Calculated properties

With PET-MAD-S 1.6 (machine-learned potential), we obtain for SnSi4 in I-4m2 (+2% biaxial strain in the (001) plane) a volume of 23.3 A^3/atom.
Calculations on Cu<sub>3</sub>TaS<sub>3</sub>Te in No. 160 (-1% uniaxial strain along [1-100]) with MACE-MPA-0 (machine-learned potential) yield a volume of 22.8 A^3/atom.
With DFT-LDA, we obtain for SnGe3Se3Te in Amm2 a volume of 23.7 A^3/atom.
Calculations on NiCo<sub>3</sub>Si<sub>8</sub> in No. 65 with r2SCAN meta-GGA yield a volume of 12.6 A^3/atom.
With r2SCAN+rVV10, we obtain for In<sub>4</sub>BN<sub>4</sub>As in No. 160 a volume of 15.9 A^3/atom.
With DFT (PBEsol), we obtain for MnCo3Ga4 in P4/mmm a volume of 11.8 A^3/atom.
Calculations on Ta<sub>4</sub>NbFe in No. 12 with DFT (PBEsol) yield a volume of 16.3 A^3/atom.
Calculations on cubic V<sub>4</sub>GaS<sub>8</sub> (+0.75% biaxial strain in the (001) plane) with r2SCAN meta-GGA yield a volume of 17.4 A^3/atom. Measurements on unstrained V4GaS8 (F-43m) find a volume of 17.34 Å³/atom (diffraction).